Computed values

1. Hg2Zn3S4Se in R3m: Stillinger-Weber (force field) Voigt–Reuss–Hill shear modulus 28.36 GPa, polycrystalline Young's modulus (Hill) 76.26 GPa, C$_{11}$ 122.8 GPa, C$_{12}$ 62.11 GPa, C$_{13}$ 59.60 GPa, C$_{33}$ 127.8 GPa
2. zinc-blende SnGe: PET-OMAD-S (machine-learned potential) Voigt–Reuss–Hill shear modulus 24.98 GPa, polycrystalline Young's modulus (Hill) 64.08 GPa, mixing energy relative to Ge and Sn in the Fd$\bar{3}$m structure 33.60 meV per atom, Voigt-Reuss-Hill Poisson ratio ν$_{VRH}$ 0.283, isotropic aggregate V$_P$ 3.847 km/s, transverse wave speed c$_T$ in a polycrystalline solid 2.118 km/s
3. tetragonal Cu$_9$NiPt$_2$ in P4/mmm, #123: EAM (force field) Voigt–Reuss–Hill shear modulus 56.56 GPa, polycrystalline Young's modulus (Hill) 150.9 GPa, C$_{11}$ 190.7 GPa, C$_{12}$ 133.6 GPa, C$_{13}$ 132.0 GPa, C$_{33}$ 190.1 GPa
4. orthorhombic Si$_8$GeCSn$_6$ in Amm2, #38: GFN1-xTB (tight binding) Voigt–Reuss–Hill shear modulus 17.24 GPa, polycrystalline Young's modulus (Hill) 48.22 GPa, maximum phonon frequency at Γ (simulation cell) 653.8 cm^-1, mixing energy relative to Si$_4$GeSn$_3$ and Si$_4$CSn$_3$ in the Pmm2 structure -17.46 meV per atom
5. zinc-blende gallium antimonide in F$\bar{4}$3m, #216: DFT-PBEsol (remark: doubtful: the k-mesh, or the interpolation on it, may be too coarse) Voigt–Reuss–Hill shear modulus 20.93 GPa, polycrystalline Young's modulus (Hill) 54.22 GPa, C$_{11}$ 70.17 GPa, C$_{12}$ 31.16 GPa, C$_{44}$ 21.93 GPa, Voigt-Reuss-Hill Poisson ratio ν$_{VRH}$ 0.295 [experiment: shear modulus = 34.2 GPa (isotropic average of measured elastic constants), Young's modulus = 76 GPa (cubic, 298 K), C11 = 88.4 GPa (cubic, single crystal), C12 = 40.33 GPa (298 K, ultrasonic wave velocities), C44 = 43.3 GPa (cubic, 298 K), Poisson's ratio = 0.3 (sphalerite)]
6. Co2Cu in P-3m1: MEAM (force field) Voigt–Reuss–Hill shear modulus 70.24 GPa, polycrystalline Young's modulus (Hill) 188.0 GPa, C$_{11}$ 307.0 GPa, C$_{12}$ 146.8 GPa, C$_{13}$ 137.4 GPa, C$_{33}$ 284.2 GPa
7. monoclinic Al$_6$P$_4$SbAs in Cm, #8: PET-MAD-S 1.6+D3(BJ) (machine-learned potential) Voigt–Reuss–Hill shear modulus 42.07 GPa, polycrystalline Young's modulus (Hill) 105.8 GPa, maximum phonon frequency at Γ (simulation cell) 438.6 cm^-1, mixing energy relative to Al$_3$P$_2$As and Al$_3$P$_2$Sb in the Imm2 structure 8.757 meV per atom
8. LaB2C2 in P4/mbm: PET-MAD-S 1.6 (machine-learned potential) Voigt–Reuss–Hill shear modulus 94.86 GPa, polycrystalline Young's modulus (Hill) 230.9 GPa, C$_{11}$ 339.1 GPa, C$_{12}$ 151.3 GPa, C$_{13}$ 43.60 GPa, C$_{33}$ 176.9 GPa